Computed values

| compound | space group | theory | remark | μ_spin(Cr) [Bohr magnetons] | experiment |
|---|---|---|---|---|---|
| AlB2-type CrB2 | - | LDA | - | 0.53 | ordered moment = 0.5 μB (hexagonal C32 (AlB2-type), single crystal, for Cr, neutron scattering) |
| CrLiGe2O6 pyroxene | - | HSEsol | - | 2.38 | ordered moment = 2.33 μB (monoclinic pyroxene, low-temperature, powder, for Cr, neutron diffraction) |
| monoclinic CrP4 | C2/c, #15 | optB86b-vdW | - | 0.00 | - |
| hexagonal CrH | P63/mmc, #194 | RPBE | - | 0.00 | - |
| 1T-CrTe2 | - | HSE06+D3 | D3 may have made this false | 3.19 | - |